Calculated properties

PBEsol+DMFT at 600 K with a fixed double counting, paramagnetic predicts that Pd3TiS4 (Pm-3n) (double counting: fixed, bands: pbesol, kelvin: 600) has a DMFT-calculated electronic gap of the paramagnet of 0.0 eV, a DMFT mass renormalization of 2.93, a DMFT Sommerfeld coefficient C_el/T per formula unit of 88.2 mJ/(mol K²), a largest PM-state long-lived site magnetic moment along one axis calculated with DMFT of 1.65 Bohr magnetons and a highest DMFT-calculated instantaneous local moment along the quantization axis of 1.93 Bohr magnetons.
PBEsol+DMFT at 600 K with a fixed double counting, paramagnetic gives Lu3Fe6Ge2SiC3 (Cmcm) (double counting: fixed, bands: pbesol, kelvin: 600) a DMFT-calculated electronic gap of the paramagnet of 0.0 eV, a DMFT mass renormalization of 2.00, a DMFT Sommerfeld coefficient C_el/T per formula unit of 98.9 mJ/(mol K²), a largest PM-state long-lived site magnetic moment along one axis calculated with DMFT of 0.69 Bohr magnetons and a highest DMFT-calculated instantaneous local moment along the quantization axis of 1.85 Bohr magnetons.
r²SCAN+DMFT at 600 K with a fixed double counting, paramagnetic predicts that Ni3Pd13 (Amm2) has a DMFT-calculated electronic gap of the paramagnet of 0.0 eV, a highest DMFT-calculated instantaneous local moment along the quantization axis of 1.07 Bohr magnetons and a largest PM-state long-lived site magnetic moment along one axis calculated with DMFT of 0.75 Bohr magnetons.
PBEsol+DMFT at 600 K with a fixed double counting, paramagnetic gives W3CrPt8 (Fmmm) (double counting: fixed, bands: pbesol, kelvin: 600) a DMFT-calculated electronic gap of the paramagnet of 0.0 eV, a largest PM-state long-lived site magnetic moment along one axis calculated with DMFT of 2.61 Bohr magnetons and a highest DMFT-calculated instantaneous local moment along the quantization axis of 3.15 Bohr magnetons.
r²SCAN+DMFT at 600 K with a fixed double counting, paramagnetic predicts that Nb4Mn2Be5Si (Amm2) (double counting: fixed, bands: r2scan, kelvin: 600) has a DMFT-calculated electronic gap of the paramagnet of 0.0 eV, a DMFT mass renormalization of 1.50, a DMFT Sommerfeld coefficient C_el/T per formula unit of 35.0 mJ/(mol K²), a largest PM-state long-lived site magnetic moment along one axis calculated with DMFT of 1.00 Bohr magnetons and a highest DMFT-calculated instantaneous local moment along the quantization axis of 2.21 Bohr magnetons.
PBEsol+DMFT at 600 K with a fixed double counting, paramagnetic predicts that CaCoBH (P4/nmm) has a DMFT-calculated electronic gap of the paramagnet of 0.0 eV, a DMFT mass renormalization of 1.10, a DMFT Sommerfeld coefficient C_el/T per formula unit of 3.1 mJ/(mol K²), a highest DMFT-calculated instantaneous local moment along the quantization axis of 1.39 Bohr magnetons and a largest PM-state long-lived site magnetic moment along one axis calculated with DMFT of 0.00 Bohr magnetons.
PBEsol+DMFT at 600 K with a fixed double counting, paramagnetic gives Ru4Si3 (Pnma) a DMFT-calculated electronic gap of the paramagnet of 0.0 eV, a DMFT mass renormalization of 1.13, a DMFT Sommerfeld coefficient C_el/T per formula unit of 7.9 mJ/(mol K²), an instantaneous local moment from dynamical mean-field theory of 1.48 Bohr magnetons and a long-time local moment from DMFT of 0.11 Bohr magnetons.
r²SCAN+DMFT at 600 K with a fixed double counting, paramagnetic gives ordered V3Sb0.5P0.5 (F4132) (double counting: fixed, bands: r2scan, kelvin: 600) a DMFT-calculated electronic gap of the paramagnet of 0.0 eV and a DMFT mass renormalization of 1.20.
PBEsol+DMFT at 600 K with a fixed double counting, paramagnetic gives Zr2Ti2N3 (C2/m) a DMFT-calculated electronic gap of the paramagnet of 0.0 eV, a DMFT mass renormalization of 1.11, a DMFT Sommerfeld coefficient C_el/T per formula unit of 9.1 mJ/(mol K²), a highest DMFT-calculated instantaneous local moment along the quantization axis of 1.52 Bohr magnetons and a largest PM-state long-lived site magnetic moment along one axis calculated with DMFT of 0.09 Bohr magnetons.
r²SCAN+DMFT at 600 K with a fixed double counting, paramagnetic predicts that Li8Fe7CoAs8 (P-4m2) (double counting: fixed, bands: r2scan, kelvin: 600) has a DMFT-calculated electronic gap of the paramagnet of 0.0 eV, a largest PM-state long-lived site magnetic moment along one axis calculated with DMFT of 1.00 Bohr magnetons and a highest DMFT-calculated instantaneous local moment along the quantization axis of 2.09 Bohr magnetons.
r²SCAN+DMFT at 600 K, paramagnetic predicts that KBaNbMoO6 (P-43m) (double counting: following, bands: r2scan, kelvin: 600) has a DMFT-calculated electronic gap of the paramagnet of 0.0 eV, a largest PM-state long-lived site magnetic moment along one axis calculated with DMFT of 1.32 Bohr magnetons and a highest DMFT-calculated instantaneous local moment along the quantization axis of 1.98 Bohr magnetons.
r²SCAN+DMFT at 600 K with a fixed double counting, paramagnetic gives Mn2Ir2Al (I4/mmm) (double counting: fixed, kelvin: 600) a DMFT-calculated electronic gap of the paramagnet of 0.0 eV and a highest DMFT-calculated instantaneous local moment along the quantization axis of 3.71 Bohr magnetons.
r²SCAN+DMFT at 600 K with a fixed double counting, paramagnetic gives Fe6PdCuAl8 (R3m) a DMFT-calculated electronic gap of the paramagnet of 0.0 eV, a highest DMFT-calculated instantaneous local moment along the quantization axis of 2.06 Bohr magnetons and a largest PM-state long-lived site magnetic moment along one axis calculated with DMFT of 1.19 Bohr magnetons.
r²SCAN+DMFT at 600 K with a fixed double counting, paramagnetic gives CoNiSi4 (R-3m) a DMFT-calculated electronic gap of the paramagnet of 0.0 eV, a DMFT mass renormalization of 1.05, a DMFT Sommerfeld coefficient C_el/T per formula unit of 2.3 mJ/(mol K²), a highest DMFT-calculated instantaneous local moment along the quantization axis of 1.24 Bohr magnetons and a largest PM-state long-lived site magnetic moment along one axis calculated with DMFT of 0.04 Bohr magnetons.
r²SCAN+DMFT at 600 K with J = 0 eV and a fixed double counting, paramagnetic predicts that NbMn2GaC2 (P63/mmc) (j: 0.0, double counting: fixed, bands: r2scan, kelvin: 600) has a DMFT-calculated electronic gap of the paramagnet of 0.0 eV, a DMFT mass renormalization of 1.34, a DMFT Sommerfeld coefficient C_el/T per formula unit of 20.4 mJ/(mol K²), a largest PM-state long-lived site magnetic moment along one axis calculated with DMFT of 0.24 Bohr magnetons and a highest DMFT-calculated instantaneous local moment along the quantization axis of 1.61 Bohr magnetons.
Measurements on Mn3Si (Fm-3m) find a band gap of 0 eV (a metal, no gap). PBEsol+DMFT at 600 K with a fixed double counting, paramagnetic predicts that Mn3Si (Pm-3n) (double counting: fixed, bands: pbesol, kelvin: 600) has a DMFT-calculated electronic gap of the paramagnet of 0.0 eV, a long-time local moment from DMFT of 2.01 Bohr magnetons and an instantaneous local moment from dynamical mean-field theory of 2.73 Bohr magnetons.
PBEsol+DMFT at 600 K with a fixed double counting, paramagnetic gives HfFe3Co4 (Im-3m) (double counting: fixed, bands: pbesol, kelvin: 600) a DMFT-calculated electronic gap of the paramagnet of 0.0 eV, a largest PM-state long-lived site magnetic moment along one axis calculated with DMFT of 2.47 Bohr magnetons and a highest DMFT-calculated instantaneous local moment along the quantization axis of 2.71 Bohr magnetons.
r²SCAN+DMFT at 600 K with a fixed double counting, paramagnetic predicts that VMn3 (Immm) (double counting: fixed, bands: r2scan, kelvin: 600) has a DMFT-calculated electronic gap of the paramagnet of 0.0 eV, a long-time local moment from DMFT of 1.82 Bohr magnetons and a highest DMFT-calculated instantaneous local moment along the quantization axis of 2.67 Bohr magnetons.
r²SCAN+DMFT at 600 K with a fixed double counting, paramagnetic gives Ni4AlSi3 (R3) a DMFT-calculated electronic gap of the paramagnet of 0.0 eV, a DMFT mass renormalization of 1.11 and a largest PM-state long-lived site magnetic moment along one axis calculated with DMFT of 0.00 Bohr magnetons.
PBEsol+DMFT at 600 K with a fixed double counting, paramagnetic predicts that Sc3Co8Ni12P6 (Fm-3m) (double counting: fixed, bands: pbesol, kelvin: 600) has a DMFT-calculated electronic gap of the paramagnet of 0.0 eV, a DMFT mass renormalization of 1.44, a DMFT Sommerfeld coefficient C_el/T per formula unit of 61.4 mJ/(mol K²), a largest PM-state long-lived site magnetic moment along one axis calculated with DMFT of 0.23 Bohr magnetons and a highest DMFT-calculated instantaneous local moment along the quantization axis of 1.38 Bohr magnetons.
r²SCAN+DMFT at 600 K with a fixed double counting, paramagnetic predicts that Co8Al (I4/mmm) (double counting: fixed, bands: r2scan, kelvin: 600) has a DMFT-calculated electronic gap of the paramagnet of 0.0 eV, a largest PM-state long-lived site magnetic moment along one axis calculated with DMFT of 0.56 Bohr magnetons and a highest DMFT-calculated instantaneous local moment along the quantization axis of 1.52 Bohr magnetons.
r²SCAN+DMFT at 600 K with a fixed double counting, paramagnetic predicts that FeNiB (P4/nbm) (double counting: fixed, bands: r2scan, kelvin: 600) has a DMFT-calculated electronic gap of the paramagnet of 0.0 eV, a largest PM-state long-lived site magnetic moment along one axis calculated with DMFT of 0.85 Bohr magnetons and a highest DMFT-calculated instantaneous local moment along the quantization axis of 1.93 Bohr magnetons.
PBEsol+DMFT at 600 K with a fixed double counting, paramagnetic gives Co7NiPt2 (P4/mmm) (double counting: fixed, bands: pbesol, kelvin: 600) a DMFT-calculated electronic gap of the paramagnet of 0.0 eV, a DMFT mass renormalization of 3.72, a DMFT Sommerfeld coefficient C_el/T per formula unit of 375.9 mJ/(mol K²), a largest PM-state long-lived site magnetic moment along one axis calculated with DMFT of 1.37 Bohr magnetons and a highest DMFT-calculated instantaneous local moment along the quantization axis of 1.79 Bohr magnetons.
r²SCAN+DMFT at 600 K with a fixed double counting, paramagnetic gives Mg4Co2Pd5Sb4 (P-42m) (double counting: fixed, bands: r2scan, kelvin: 600) a DMFT-calculated electronic gap of the paramagnet of 0.0 eV, a largest PM-state long-lived site magnetic moment along one axis calculated with DMFT of 1.16 Bohr magnetons and a highest DMFT-calculated instantaneous local moment along the quantization axis of 1.57 Bohr magnetons.